Simulation summary

* TiMnRhGe (#216): revPBE0 computed band gap 1.72 eV
* C4H6Cl10Si4 (P-1), at 4 GPa: r²SCAN+D3(BJ) longest H–neighbour distance in the first coordination sphere 1.096 Å, volume change -17.86 %
* C<sub>6</sub>H<sub>2</sub>Br<sub>2</sub>N<sub>2</sub>O (#19), at a pressure of 1 GPa: r²SCAN+D3(BJ) (remark: without LO-TO splitting) top zone-centre optical mode 3221 cm⁻¹
* bcc Fe (Im-3m): MACE-MPA-0 (machine-learned potential) volume 11.9 Å3/atom [lab value: volume = 11.70 Å³/atom (8 K, diffraction)]
* Y<sub>5</sub>S<sub>6</sub> (#12), shear strain of +2.25% between the [010] and [001] directions: PBEsol density of states within about 0.4 eV of the Fermi energy 0.346 states/eV per atom, elastic strain energy 1.707 meV/atom, shearing stress 1.115 GPa
* LuPd<sub>4</sub> (#87): r²SCAN calculated density 12.14 g/cc, mean nearest-neighbour distance 2.776 Å, a-axis length 6.344 Å, unit-cell parameter c 4.082 Å, mean distance d<sub>avg</sub> of the 12 nearest atoms from the Pd site 2.851 Å
* Mn2Fe3Zn4 (P-3m1), at 12 GPa: rVV10 computed band gap 0.00 eV
* Sn<sub>3</sub>GeO<sub>8</sub> (#21): HSE06 computed smallest direct gap 3.377 eV, hole effective mass (harmonic mean over directions) 3.002 m_0, VRH shear modulus G 64.27 GPa, Young's modulus (Voigt–Reuss–Hill average) 172.0 GPa, VRH Poisson's ratio 0.338, longitudinal sound speed in the polycrystalline material 6.577 km/s
* Ag<sub>2</sub>TiBr<sub>6</sub> (#148): vdW-DF-C09 (remark: doubtful: it includes the strain energy of another functional's geometry) formation energy from the elements -1.15 eV/atom
* strontium molybdate (#141): HSE06 formation energy from the elements -2.60 eV/atom [lab value: SrMoO4 (I41/a): formation enthalpy = -1544 kJ/mol]
* Cu<sub>6</sub>AuSn (#187): PBEsol density of states within about 0.2 eV of the Fermi energy 0.331 states/eV per atom, VRH shear modulus G 38.33 GPa, Young's modulus (Voigt–Reuss–Hill average) 106.0 GPa, elastic stiffness c11 203.9 GPa, elastic stiffness c12 138.8 GPa, elastic stiffness c13 108.0 GPa
* Ti<sub>7</sub>Te (#225), at a pressure of 9 GPa: PBEsol volume 15.7 Å3/atom
* FeCo<sub>3</sub>Pd<sub>3</sub> (#44), at a pressure of 4 GPa: r²SCAN (remark: doubtful: it relaxed to a cell whose proportions differ from the given one's by over 8%) volume 12.8 Å3/atom
* Nb<sub>2</sub>Co<sub>3</sub>Cu (#166), +2% biaxial (10-10) strain at constant perpendicular cell length: HSE06 density of states within about 0.2 eV of the Fermi energy 0.586 states/eV per atom, elastic strain energy 16.34 meV/atom, average of the two in-plane principal stresses (tension taken as positive) 9.913 GPa
* YCrFeCoC (#47), -4.5% biaxial (001) strain at constant perpendicular cell length: HISS density of states within about 0.2 eV of the Fermi energy 0.287 states/eV per atom, spin polarisation of the electronic states near the Fermi level -37.78 %, largest local magnetic moment (spin contribution) 2.518 μ_B
* MgNi<sub>4</sub>Ga<sub>3</sub> (#166): vdW-DF-cx density of states within about 0.2 eV of the Fermi energy 0.441 states/eV per atom
* Ba<sub>5</sub>As<sub>2</sub>OTe (#123): PBEsol Debye temperature from elastic constants 203.3 K
* SnGe<sub>2</sub>SiSe<sub>8</sub> (#81), (100) plane strained biaxially by -1%: HSE06 computed band gap 2.70 eV
* In<sub>3</sub>Al<sub>4</sub>AsBi<sub>6</sub> (#160): PET-OMAD-S (machine-learned potential) volume 33.0 Å3/atom
* MgWCo<sub>4</sub>Ga<sub>2</sub> (#123): r²SCAN computed band gap 0.00 eV
* Hf<sub>7</sub>NbC<sub>2</sub>N<sub>2</sub> (#25): SCAN (remark: doubtful: it includes the strain energy of another functional's geometry) formation energy from the elements -1.02 eV/atom
* Fe<sub>2</sub>NiB (#82), under uniaxial strain of +1% in the [001] direction, other dimensions fixed: PBEsol density of states within about 0.4 eV of the Fermi energy 0.928 states/eV per atom, spin polarisation of the electronic states near the Fermi level -19.78 %, largest local magnetic moment (spin contribution) 1.909 μ_B, elastic strain energy 1.282 meV/atom, stress along the uniaxial loading direction (positive for tension) 4.107 GPa
* magnesium zirconate (#99): GW (G0W0 from PBE) computed smallest direct gap 3.907 eV
* Ba<sub>2</sub>NiF<sub>6</sub> (#139): PBEsol volume 14.7 Å3/atom
* Ga<sub>3</sub>Se<sub>2</sub>S (#156): M08-HX computed smallest direct gap 4.592 eV
* CeSi (Pnma), +1.6% uniaxial strain along [010]: SevenNet-l3i5 (machine-learned potential) elastic strain energy 1.070 meV/atom, stress along the uniaxial loading direction (positive for tension) 0.924 GPa
* Pt3SSe3Te2 (Cm), +2% biaxial strain in the (001) plane: HSE06 density of states within about 0.2 eV of the Fermi energy 0.223 states/eV per atom
* UPtPb (#189): optB86b-vdW net magnetization 0.90 μB/atom
* In8N3As4Sb (P3m1): PET-OMAD-S (machine-learned potential) volume 23.7 Å3/atom
* Ag<sub>4</sub>In<sub>3</sub> (#139), at a pressure of 10 GPa: MACE-MPA-0 (machine-learned potential) volume 18.4 Å3/atom
* GaBN<sub>2</sub> (#115), under uniaxial strain of +2% in the [110] direction, other dimensions fixed: r²SCAN (remark: doubtful: the result may have an error that comes from the set-up or the analysis) CBM effective mass 0.46 m_0
* EuCo<sub>4</sub>P<sub>3</sub> (#123): LDA+U net magnetization 0.87 μB/atom